A nanosheet of monoclinic ordered WS0.5Se1.5 (No. 12) (2 layers) was studied in PBE+D3(BJ), where its mean nearest-neighbour distance equals 2.472 angstrom, its geometric thickness (center to center of the outermost atoms) equals 9.862 angstrom and its avg. interlayer spacing equals 6.396 angstrom.
Within PBE, a thin film exposing the (001) face of ordered Ga0.2Al0.8 (about 12 Å thick ({311} on the underlying cubic axes), with Zn for the outermost Al) is found to have a calculated electronic band gap of 0.00 eV.
a cubic aluminium nitride(001) slab (No. 225) (4.0 Å film) was studied in LDA, where its calculated Eg^dir equals 3.144 eV. In the lab, AlN (F-43m) shows a smallest direct gap of 5.93 eV (film, spectroscopic ellipsometry).
Within PBE, trigonal InBP2 (No. 156) is found to have a formation energy per atom of 0.15 eV/atom.
A sheet of Hf3SSe5 (R3) (1 layer) was studied in optB88-vdW, where its electron affinity equals 5.21 eV.
hexagonal TiNb3C2N2 (No. 187) was studied in PET-OMat-S (machine-learned potential), where its bulk modulus B0 equals 271 GPa.
Within PBEsol, an inverse Heusler Mn2RuSi(110) slab (No. 216) (4.0 Å film) is found to have a vertical distance between the film's topmost and bottommost nuclei of 2.317 angstrom.
Within PBEsol, a hexagonal CoCu(11-20) slab (No. 187) (6.1 Å film) is found to have an electron work function of 4.57 eV.
Within PBEsol, the (001) surface of Mg2ZnO3 (I4/mmm) (12.7 Å film) is found to have a calculated electronic band gap of 2.20 eV.
Within PBEsol, a neutral Ge vacancy (site 1 of 2) in 4H-Ge (P63/mmc) (32-atom cell) is found to have a mean radial displacement of the defect's first coordination shell (positive outward) of -0.316 angstrom and a largest displacement of a host atom of 0.488 angstrom.
Within PBEsol, a neutral vacancy on the Mg sublattice (V_Mg) in orthorhombic MgGaAlO4 (No. 74) (28-atom cell) is found to have a largest on-site spin moment of 0.399 μ_B.
A nanosheet of monoclinic BiSb3Se2Te4 (No. 8) (2 layers) was studied in HSE06, where its calculated Eg^dir equals 0.704 eV.
A nanosheet of rhombohedral ordered In0.5Ga0.5Se (No. 160) (1 layer) was studied in r²SCAN (remark: doubtful), where its valence band maximum below the vacuum level equals 6.36 eV.
an orthorhombic ordered In0.5Al0.5N(100) slab (No. 31) (4.9 Å film) was studied in HSE06@PBE, where its calculated electronic band gap equals 1.85 eV. As measured, In0.5Al0.5N (alloy, wurtzite, P63mc) has an optical gap of 2.56 eV (film, sputtered on sapphire, degenerate n-type 10^20-10^21 cm-3, Burstein-Moss shifted).
monoclinic ordered Si1.5Ge0.5C (No. 9) was studied in PBEsol, where its elastic Debye temperature θD equals 771.4 K.
The (001) surface of rock-salt YN (Fm-3m) (9.8 Å film) was studied in SevenNet-l3i5 (machine-learned potential), where its surface energy σ equals 0.91 J m⁻².
monoclinic ordered ScTa0.5Nb0.5O4 (No. 3) was studied in PBE (remark: doubtful), where its hole effective mass mh* harmonically averaged over directions equals 2.571 m₀.
Within PBEsol, a rhombohedral Pb3Sn2S2Se3(11-20) slab (No. 166) (6.4 Å film) is found to have a valence band maximum below the vacuum level of 4.35 eV.
a t-zirconium(IV) oxide(100) slab (7.2 Å film) was studied in PBE, where its valence band maximum below the vacuum level equals 5.95 eV.
CV2 (Pbcn) was studied in PET-OMAD-S (machine-learned potential), where its mean atomic volume equals 10.6 Å^3/atom. When it is measured, the volume is 10.99 Å³/atom (diffraction).
Within LDA, a nanosheet of monoclinic ZnPS3 (No. 12) (1 layer) is found to have an electron effective mass of 0.25 m₀.
Within PBEsol, Te at the Se position (Te_Se) in a sheet of ordered InSe0.5S0.5 (1 in 9) (remark: doubtful: it includes the strain energy of another functional's geometry) is found to have a substitutional energy of 0.58 eV.
A neutral Sn-on-Si antisite (Sn_Si) (site 11 of 11) in monoclinic ordered Sn0.1875Ge0.125Si0.6875 (No. 8) (48-atom cell, from the pure elements) was studied in PBE, where its E_form equals 0.01 eV.
Within r²SCAN, a tetragonal IrRhAl2(110) slab (No. 123) (8.4 Å film) is found to have a surface energy σ of 2.10 J m⁻².
trigonal Al4N3P (No. 156) was studied in PET-MAD-S 1.6 (machine-learned potential) (remark: without LO-TO splitting), where its ω_max(Γ) equals 774 cm-1.
orthorhombic Lu3Pt3In2Sn (No. 38) was studied in r²SCAN (remark: doubtful: the cell and its end members may not have kept one structure), where its enthalpy of mixing ΔH_mix from the P-62m end members LuPtSn and LuPtIn equals -6.915 meV/atom.
triclinic LiZnPTeSe3 (No. 1) was studied in rev-vdW-DF2, where its hole effective mass mh* harmonically averaged over directions equals 0.613 m₀ and its enthalpy of mixing ΔH_mix from the I-4 end members LiZnPTe4 and LiZnPSe4 equals 5.607 meV/atom.
Pb3S2Se (C2/m) was studied in HSE06, where its calculated electronic band gap equals 0.95 eV.
Within PBE, a tetragonal MnPdNiAl(110) slab (No. 99) (6.3 Å film) is found to have a magnetization M of 1.04 μB per atom.
A neutral Ga-on-As antisite (Ga_As) (next to 4 In) in trigonal ordered In0.5Ga0.5As0.75Sb0.25 (No. 156) (32-atom cell) was studied in rev-vdW-DF2, where its mean radial displacement of the defect's first coordination shell (positive outward) equals -0.040 angstrom and its largest displacement of a host atom equals 0.086 angstrom.
Within PBE, a nanosheet of Sc2Ge2S5 is found to have an electron affinity of 5.02 eV.
trigonal Cr3TaCN3 (No. 156) was studied in LDA, where its density of electronic states g(E) within roughly 0.4 eV on either side of the Fermi level equals 0.481 states/eV per atom.